When YAuCl6 in C2 is calculated with G₀W₀@r2SCAN, the lowest direct Eg^QP (G0W0 from r2SCAN) is 3.44 eV and the offset of the smallest direct gap above the band gap in G0W0 starting from r2SCAN is 0.00 eV.

When NaAlSe2 in I-42d is calculated with G₀W₀@r2SCAN, the lowest direct Eg^QP (G0W0 from r2SCAN) is 4.56 eV and the offset of the smallest direct gap above the band gap in G0W0 starting from r2SCAN is 0.00 eV.

We ran G₀W₀@r2SCAN on La2ZnO4 in I4/mmm and found that its lowest direct Eg^QP (G0W0 from r2SCAN) is 3.44 eV and its offset of the smallest direct gap above the band gap in G0W0 starting from r2SCAN is 1.02 eV.

When boron antimonide in F-43m is calculated with G₀W₀@r2SCAN, the lowest direct Eg^QP (G0W0 from r2SCAN) is 3.33 eV and the offset of the smallest direct gap above the band gap in G0W0 starting from r2SCAN is 2.02 eV.

When scandium oxybromide in Pmmn is calculated with G₀W₀@r2SCAN, the lowest direct Eg^QP (G0W0 from r2SCAN) is 6.34 eV and the offset of the smallest direct gap above the band gap in G0W0 starting from r2SCAN is 0.03 eV.

When Hg2GeS4 in I-4 (start: r²SCAN) is calculated with G₀W₀@r2SCAN, the lowest direct Eg^QP (G0W0 from r2SCAN) is 2.13 eV and the offset of the smallest direct gap above the band gap in G0W0 starting from r2SCAN is 0.00 eV.

We ran G₀W₀@r2SCAN on K5Au2AsO4 in P-42m (start: r²SCAN) and found that its lowest direct Eg^QP (G0W0 from r2SCAN) is 2.62 eV and its offset of the smallest direct gap above the band gap in G0W0 starting from r2SCAN is 0.02 eV.

When NaSrAs in P-62m is calculated with G₀W₀@r2SCAN, the lowest direct Eg^QP (G0W0 from r2SCAN) is 2.00 eV and the offset of the smallest direct gap above the band gap in G0W0 starting from r2SCAN is 0.00 eV.

We ran G₀W₀@r2SCAN on Ag2Nb4O11 in Cc and found that its lowest direct Eg^QP (G0W0 from r2SCAN) is 3.77 eV and its offset of the smallest direct gap above the band gap in G0W0 starting from r2SCAN is 0.00 eV. Measurements on Ag2Nb4O11 (R3c) find a smallest direct gap of 3.3 eV (powder, UV-visible diffuse reflectance).

When Cs2PdSb2 in Cmcm (start: r²SCAN) is calculated with G₀W₀@r2SCAN, the lowest direct Eg^QP (G0W0 from r2SCAN) is 1.67 eV and the offset of the smallest direct gap above the band gap in G0W0 starting from r2SCAN is 0.18 eV.

When indium monosulfide in R3m (start: r²SCAN) is calculated with G₀W₀@r2SCAN, the lowest direct Eg^QP (G0W0 from r2SCAN) is 1.83 eV and the offset of the smallest direct gap above the band gap in G0W0 starting from r2SCAN is 0.00 eV. As measured, InS (orthorhombic, Pnnm) has a smallest direct gap of 2.58 eV (single crystal, 10 K, optical absorption).

We ran G₀W₀@r2SCAN on rhombohedral lanthanum gallate and found that its lowest direct Eg^QP (G0W0 from r2SCAN) is 6.03 eV and its offset of the smallest direct gap above the band gap in G0W0 starting from r2SCAN is 0.11 eV. In the lab, LaGaO3 (orthorhombic perovskite, Pnma) shows a band gap of 4.4 eV.

When TiRuTe in F-43m (start: r²SCAN) is calculated with G₀W₀@r2SCAN, the lowest direct Eg^QP (G0W0 from r2SCAN) is 1.52 eV and the offset of the smallest direct gap above the band gap in G0W0 starting from r2SCAN is 0.31 eV.

When Cs2NbOF5 in I4mm is calculated with G₀W₀@r2SCAN, the lowest direct Eg^QP (G0W0 from r2SCAN) is 8.47 eV and the offset of the smallest direct gap above the band gap in G0W0 starting from r2SCAN is 0.00 eV.

We ran G₀W₀@r2SCAN on RbCaRhH6 in R3m (start: r²SCAN) and found that its lowest direct Eg^QP (G0W0 from r2SCAN) is 5.39 eV and its offset of the smallest direct gap above the band gap in G0W0 starting from r2SCAN is 0.00 eV.

When trifluoramine oxide in P63mc (start: r²SCAN) is calculated with G₀W₀@r2SCAN, the lowest direct Eg^QP (G0W0 from r2SCAN) is 11.09 eV and the offset of the smallest direct gap above the band gap in G0W0 starting from r2SCAN is 0.07 eV.

When double perovskite barium yttrium tantalate in Fm-3m (start: r²SCAN) is calculated with G₀W₀@r2SCAN, the lowest direct Eg^QP (G0W0 from r2SCAN) is 5.49 eV and the offset of the smallest direct gap above the band gap in G0W0 starting from r2SCAN is 0.00 eV. As measured, it has a band gap of 4.6 eV (powder, diffuse reflectance).

When Mg2BeP2 in P3m1 (start: r²SCAN) is calculated with G₀W₀@r2SCAN, the lowest direct Eg^QP (G0W0 from r2SCAN) is 2.98 eV and the offset of the smallest direct gap above the band gap in G0W0 starting from r2SCAN is 1.23 eV.

We ran G₀W₀@r2SCAN on tin monoxide in P21/c (start: r²SCAN) and found that its lowest direct Eg^QP (G0W0 from r2SCAN) is 2.30 eV and its offset of the smallest direct gap above the band gap in G0W0 starting from r2SCAN is 0.00 eV. In experiments on SnO (P4/nmm), the smallest direct gap is 2.27 eV.

We ran G₀W₀@r2SCAN on vanadium antimonate in Cc (start: r²SCAN) and found that its lowest direct Eg^QP (G0W0 from r2SCAN) is 3.12 eV and its offset of the smallest direct gap above the band gap in G0W0 starting from r2SCAN is 0.32 eV.

When RbHTeO3 in P-1 is calculated with G₀W₀@r2SCAN, the lowest direct Eg^QP (G0W0 from r2SCAN) is 5.89 eV and the offset of the smallest direct gap above the band gap in G0W0 starting from r2SCAN is 0.17 eV.

When wulfenite (lead molybdate) in I41/a (start: r²SCAN) is calculated with G₀W₀@r2SCAN, the lowest direct Eg^QP (G0W0 from r2SCAN) is 4.29 eV and the offset of the smallest direct gap above the band gap in G0W0 starting from r2SCAN is 0.12 eV.

We ran G₀W₀@r2SCAN on MgZrN2 in R-3m (start: r²SCAN) and found that its lowest direct Eg^QP (G0W0 from r2SCAN) is 3.22 eV and its offset of the smallest direct gap above the band gap in G0W0 starting from r2SCAN is 1.08 eV.

We ran G₀W₀@r2SCAN on Li5Zn4Ta7O24 in R3 (start: r²SCAN) and found that its lowest direct Eg^QP (G0W0 from r2SCAN) is 5.40 eV and its offset of the smallest direct gap above the band gap in G0W0 starting from r2SCAN is 0.09 eV.

We ran G₀W₀@r2SCAN on CsSiCl3 in R3m and found that its lowest direct Eg^QP (G0W0 from r2SCAN) is 4.39 eV and its offset of the smallest direct gap above the band gap in G0W0 starting from r2SCAN is 0.00 eV.

We ran G₀W₀@r2SCAN on MgSnF4 in P-1 (start: r²SCAN) and found that its lowest direct Eg^QP (G0W0 from r2SCAN) is 6.32 eV and its offset of the smallest direct gap above the band gap in G0W0 starting from r2SCAN is 0.12 eV.

When MoPoTe in Pnma (start: r²SCAN) is calculated with G₀W₀@r2SCAN, the lowest direct Eg^QP (G0W0 from r2SCAN) is 1.08 eV and the offset of the smallest direct gap above the band gap in G0W0 starting from r2SCAN is 0.04 eV.

When InBF4 in R3m is calculated with G₀W₀@r2SCAN, the lowest direct Eg^QP (G0W0 from r2SCAN) is 8.01 eV and the offset of the smallest direct gap above the band gap in G0W0 starting from r2SCAN is 0.00 eV.

When LaZnPO in P3m1 is calculated with G₀W₀@r2SCAN, the lowest direct Eg^QP (G0W0 from r2SCAN) is 2.55 eV and the offset of the smallest direct gap above the band gap in G0W0 starting from r2SCAN is 0.26 eV. Experimentally, LaZnPO (P4/nmm) has a band gap of 1.5 eV (approximate).

When InGeTe3 in R-3 (start: r²SCAN) is calculated with G₀W₀@r2SCAN, the lowest direct Eg^QP (G0W0 from r2SCAN) is 1.34 eV and the offset of the smallest direct gap above the band gap in G0W0 starting from r2SCAN is 0.09 eV.

When orthorhombic barium orthosilicate (start: r²SCAN) is calculated with G₀W₀@r2SCAN, the lowest direct Eg^QP (G0W0 from r2SCAN) is 7.47 eV and the offset of the smallest direct gap above the band gap in G0W0 starting from r2SCAN is 0.00 eV.

We ran G₀W₀@r2SCAN on MgTa2S4 in Imm2 and found that its lowest direct Eg^QP (G0W0 from r2SCAN) is 0.96 eV and its offset of the smallest direct gap above the band gap in G0W0 starting from r2SCAN is 0.36 eV.